Computed values

formula  symmetry  system  theory  calculated Eg [eV]  lab value
CdMgS2  No. 26  -  HSE06  3.27  -
Pd2Co3Ge3  No. 156  in the unit cell of Co3Pd2Ni3  HSE06  0.00  -
Ta7Ti  No. 123  +1% [001] uniaxial strain  r2SCAN  0.00  -
TiCuIn2S4  No. 38  in the unit cell of In2CuMnS4  HSEsol  0.00  -
TlCdCrF6  P312  -  rMS-RPBEl  2.93  -
Zn2Au2Ca3Sb4  No. 164  +2.4% biaxial strain parallel to (0001), zero out-of-plane strain  HSE06  0.00  -
Cd2Sn2Se3Te  No. 12  at a pressure of 1 GPa  SOGGA  0.00  -
NbTe2 (niobium(IV) telluride)  No. 194  +2% biaxial strain parallel to (0001), zero out-of-plane strain  rev-vdW-DF2  0.00  unstrained NbTe2 (C2/m): band gap 0 eV (a metal, no gap)